Simulation summary

compound	space group	case	experimental value	functional	remark	result
WS2	-	sheet, uniaxial Δa/a0 = +1%, with a the shortest lattice vector	-	r²SCAN	-	strain energy per atom 1.230 meV per atom; uniaxial membrane stress (negative in compression) 1.422 N/m
FeCoPtNi	Pmmm	-1.5% uniaxial strain along [010]	-	EAM (force field)	-	average volume per atom 11.7 Å³/atom
tetragonal CdSnO2	#99	-	-	r2SCAN+rVV10	-	me* 0.37 m₀
tetragonal Ta2Si	#140	-	-	LAK	-	DOS near EF (about ±0.2 eV) 0.466 states/eV per atom
orthorhombic W3GeO8	#47	-	-	r²SCAN	-	ΔHf -1.90 eV/atom
Li4CaB2O6	Pnnm	-1.5% biaxial strain in the (100) plane	-	PBE	-	strain energy per atom 1.972 meV per atom; mean in-plane normal stress in the tension-positive convention -1.742 GPa
trigonal PbGeC2	#156	-	-	PBEsol	-	average volume per atom 14.9 Å³/atom
tetragonal SrSnTi2Se6	#123	at a pressure of 4.5 GPa	-	PBEsol	doubtful	DOS near EF (about ±0.2 eV) 0.360 states/eV per atom
tetragonal perovskite PbTiO3	-	under biaxial strain of +3% in the (110) plane, other dimensions fixed	-	r2SCAN0	doubtful: the step to a band edge, which was taken from another method's bands, may not hold here	computed direct band gap 4.872 eV
NbMoCo	Ima2	-	-	PBEsol	-	DOS near EF (about ±0.2 eV) 1.088 states/eV per atom
trigonal Cu2Fe2Nb2O9	#165	-	-	r²SCAN	-	net spin moment 0.00 Bohr magnetons per atom
cubic TaNiAl2	#225	-	-	PBEsol	-	DOS near EF (about ±0.2 eV) 0.844 states/eV per atom; average Fermi velocity 3.053 10⁵ m/s
TiNiSi2	Pmn21	-	-	PBE	-	DOS near EF (about ±0.2 eV) 0.379 states/eV per atom
orthorhombic Y2ScAsN4	#25	-	-	PBE	-	ΔHf -0.99 eV/atom
orthorhombic Ca4Co13B4	#65	-	-	PBE	-	net spin moment 0.68 Bohr magnetons per atom
cubic CsPbBr3	Pm-3m	-2.4% uniaxial strain along [111]	unstrained CsPbBr3 (Pm-3m): volume = 40.45 Å³/atom (diffraction)	LDA	-	average volume per atom 38.7 Å³/atom